DFT results

Formula	Space group	expt.	Functional	Atomic volume [Å³ per atom]
hexagonal Gd₂O₃	P3̄m1, trigonal	Gd2O3 (Ia-3): volume 15.80 Å³/atom (293 K, diffraction)	CHGNet 0.3.0+D3(BJ) (machine-learned potential)	14.2
wurtzite MgTe	P63mc	volume 33.00 Å³/atom (diffraction)	GGA-PBE	34.5